Task: estimate the PET-MAD-S 1.6 (machine-learned potential) result for Fr₂NaLiTe₂ (space group P4̄m2, tetragonal).
Answer: volume 39.1 Å³/atom

Task: estimate the DFT (PBEsol) result for MgLa₄Ag₂Zn (space group R3̄m, rhombohedral).
Answer: volume 26.9 Å³/atom

Task: estimate the DFT (r2SCAN) result for Sc₂Al₃SiGe (space group P1̄, triclinic) (ε_biax = +3% in the (001) plane).
Answer: volume 18.0 Å³/atom

Task: estimate the DFT-LDA result for alpha-elemental magnesium (ε_biax = +1% in the (0001) plane) (remark: doubtful: the k-mesh, or the interpolation on it, may be too coarse).
Answer: volume 22.0 Å³/atom
In experiments on unstrained Mg (P63/mmc), the volume is 23.24 Å³/atom (diffraction).

Task: estimate the HSE06+D3 result for C₁₈H₂₂P₂O₄ (space group P1̄, triclinic).
Answer: volume 10.0 Å³/atom

Task: estimate the mBEEF result for Pd₅Sn₂ (space group P4/mmm, tetragonal).
Answer: volume 17.0 Å³/atom

Task: estimate the hybrid DFT (HSE06) result for lead sulphide (space group Pm3̄m, cubic) (under 1.5 GPa).
Answer: volume 23.3 Å³/atom
Experiment gives PbS (Fm-3m) at ambient pressure a volume of 25.98 Å³/atom (200 K, diffraction).

Q: What does DFT (PBEsol) give for Ti₃Pb (space group Pm3̄m, cubic)?
A: The volume is 17.9 Å³/atom.

Task: estimate the PET-OMat-S (machine-learned potential) result for Hg₃Zn₄Te₇ (space group R3m, rhombohedral) (14% unlike-species pairs, R3m ordering).
Answer: volume 32.6 Å³/atom

Task: estimate the DFT (r2SCAN) result for AgLi₂IrH₆ (space group P3̄m1, trigonal) (ε_biax = +1% in the (0001) plane).
Answer: volume 10.9 Å³/atom

Q: What does DFT (PBEsol) give for Si₄AsN₃O₂ (space group P1, triclinic) (42% unlike-species pairs, P1 ordering)?
A: The volume is 13.2 Å³/atom.

Q: What does DFT (r2SCAN) give for RhGeS (space group P21/c)?
A: The volume is 16.5 Å³/atom.

Task: estimate the r2SCAN+SOC result for UCoGa₅ (space group P4/mmm, tetragonal) (+3% uniaxial deformation along [001]).
Answer: volume 17.0 Å³/atom
When unstrained UCoGa5 (P4/mmm) is measured, the volume is 17.21 Å³/atom (diffraction).

Task: estimate the r2SCAN+rVV10 result for ordered Si₃.₅Ge₀.₅C₃ (space group R3m, rhombohedral) (under 3 GPa).
Answer: volume 11.5 Å³/atom

Q: What does HSE12s give for Ga₂Al₂NAs₃ (space group Cm, monoclinic)?
A: The volume is 19.0 Å³/atom.

Task: estimate the rVV10 result for C₂₄H₁₈N₆ (space group P1̄, triclinic) (under 1.5 GPa) (remark: doubtful: the cell isn't fully relaxed).
Answer: volume 8.9 Å³/atom
Measurements on C24H18N6 (P-1) at ambient pressure find a volume of 10.20 Å³/atom (298 K, diffraction).

Task: estimate the DFT (r2SCAN) result for RbB3S5 (space group P1).
Answer: volume 22.0 Å³/atom

Q: What does EAM (force field) give for Ta3Mo5 (space group Imm2)?
A: The volume is 16.4 Å³/atom.

Task: estimate the DFT (r2SCAN) result for LaBi₂O₄Cl (space group P4/mmm, tetragonal) (ε_biax = -0.5% in the (001) plane).
Answer: volume 17.8 Å³/atom

Q: What does DFT (PBEsol) give for ordered MgSe₀.₈Te₀.₂ (space group I4/m, tetragonal)?
A: The volume is 21.3 Å³/atom.

Q: What does DFT-LDA give for Mg3SnSeTe3 (space group R3m)?
A: The volume is 25.6 Å³/atom.

Task: estimate the hybrid DFT (HSE06) result for Li₁₀Zn₄O₉ (space group P4₂/nmc, tetragonal) (ε_biax = +0.5% in the (001) plane).
Answer: volume 9.5 Å³/atom

Task: estimate the DFT (PBEsol) result for BaNiCu₂ (space group R3̄m, rhombohedral).
Answer: volume 19.9 Å³/atom

Task: estimate the TM result for BaCrS₂ (space group P4/nmm, tetragonal).
Answer: volume 23.5 Å³/atom

Q: What does hybrid DFT (HSE06) give for Eu₄MgIn₃ (space group R3̄m, rhombohedral)?
A: The volume is 32.7 Å³/atom.

Task: estimate the DFT (r2SCAN) result for La₆SnPb₂ (space group Amm2, orthorhombic).
Answer: volume 34.3 Å³/atom

Q: What does DFT (r2SCAN) give for PdB₂SiO₆ (space group R3̄, rhombohedral)?
A: The volume is 8.8 Å³/atom.

Q: What does SG4 give for PdPt₅ (space group C2/m, monoclinic)?
A: The volume is 14.9 Å³/atom.

Q: What does DFT (PBEsol) give for BaLuFe4O7 (space group I-4)?
A: The volume is 13.1 Å³/atom.

Q: What does DFT (PBEsol) give for TiMoAl₆ (space group C2/m, monoclinic)?
A: The volume is 15.1 Å³/atom.

Q: What does DFT-LDA give for MnCoTiSi2 (space group I-4m2)?
A: The volume is 12.6 Å³/atom.

Q: What does DFT (PBEsol) give for BaPbTa₂S₆ (space group P4/mmm, tetragonal)?
A: The volume is 22.0 Å³/atom.